Calculated properties

## lanthanum niobium oxide La3NbO7 (No. 63)
DFT (r2SCAN) results
energy of formation: -3.6 eV/atom

## Cd1 O5 Se2 (No. 15)
r2SCAN+rVV10 results
energy of formation: -1.0 eV/atom
expt.: Cd1 O5 Se2 (phase not stated): formation enthalpy -827.7 kJ/mol, or -1.072 eV/atom (298 K, approximate, derived from dissolution enthalpy, acid solution calorimetry)

## ScPtBi (F-43m)
r2SCAN+rVV10 results
energy of formation: -1.0 eV/atom

## Bi2 Ge2 Zr5 (No. 64)
DFT (r2SCAN) results
energy of formation: -0.7 eV/atom

## scandium iridium oxide ScIrO4 (No. 14)
r2SCANh results
energy of formation: -2.0 eV/atom

## tantalum ruthenium silicide Ta11RuSi24 (No. 5)
DFT-PBEsol results
energy of formation: -0.6 eV/atom

## thallium lead telluride Tl4PbTe3 (No. 108), without spin polarization
r2SCAN+rVV10 results
energy of formation: -0.4 eV/atom

## manganese chromium selenide Mn3CrSe6 (No. 148)
r2SCAN+rVV10 results
energy of formation: -0.8 eV/atom

## magnesium chromium tungsten nitride Mg16Cr7WN24 (No. 6)
DFT (r2SCAN) results
energy of formation: -0.9 eV/atom

## cubic strontium titanium oxide
r2SCANh results
energy of formation: -3.5 eV/atom
expt.: formation enthalpy -1653 kJ/mol (perovskite, galvanic cell measurements)

## titanium molybdenum nitride TiMoN2 (No. 59)
hybrid DFT (HSE06) results
energy of formation: -1.1 eV/atom

## As1 Sc1 Te1 (No. 129)
DFT (r2SCAN) results
energy of formation: -1.1 eV/atom

## Cd1 Ge3 Te4 (No. 6)
r2SCAN+rVV10 results
energy of formation: -0.1 eV/atom

## manganese iron tantalum oxide Mn2FeTaO6 (No. 146)
r2SCAN+U results
energy of formation: -2.4 eV/atom

## Ta-Mn-Al compound Ta6MnAl6 (No. 166)
DFT (r2SCAN) results
energy of formation: -0.3 eV/atom

## Ge1 Sn1 Te3 (No. 14)
DFT (r2SCAN) results
energy of formation: -0.1 eV/atom

## ordered Hf0.75Zr0.25N (No. 221)
DFT (r2SCAN) results
energy of formation: -1.9 eV/atom

## La2SnTe (C2/c)
DFT (r2SCAN) results
energy of formation: -1.4 eV/atom

## PbHg2I6 (C2/c)
r2SCAN+rVV10 results
energy of formation: -0.4 eV/atom

## BaHf4N6 (C2/m)
DFT (r2SCAN) results
energy of formation: -1.8 eV/atom

## zirconium indium nitride Zr3InN (No. 63)
DFT (LDA) results
energy of formation: -1.1 eV/atom

## Cd1 In4 Sb4 Se1 (No. 8)
DFT (r2SCAN) results
energy of formation: -0.3 eV/atom

## strontium beryllium hafnium oxide Sr23BeHf4O32 (No. 8)
DFT-PBEsol results
energy of formation: -3.0 eV/atom

## dysprosium nickel silicide DyNiSi2 (No. 63)
DFT (r2SCAN) results
energy of formation: -0.9 eV/atom

## Co1 Sb16 Si15 Te48 (No. 146)
r2SCAN+rVV10 results
energy of formation: -0.1 eV/atom

## BiMgCrO5 (P21/c)
r2SCAN+rVV10 results
energy of formation: -2.1 eV/atom

## SrAg2SiSe4 (I222)
r2SCAN+rVV10 results
energy of formation: -0.9 eV/atom

## Sr26ScO27 (Fm-3m)
r2SCAN0 results
energy of formation: -2.9 eV/atom

## molybdenum manganese boride Mo3Mn3B8 (No. 25)
DFT (r2SCAN) results
energy of formation: -0.4 eV/atom

## zinc tin fluoride ZnSnF4 (No. 52)
r2SCAN+rVV10 results
energy of formation: -2.5 eV/atom

## B1 Se1 W1 (No. 166)
r2SCAN+rVV10 results
energy of formation: -0.3 eV/atom

## zinc aluminum selenide Zn3Al2Se6 (No. 5)
hybrid DFT (HSE06) results
energy of formation: -0.9 eV/atom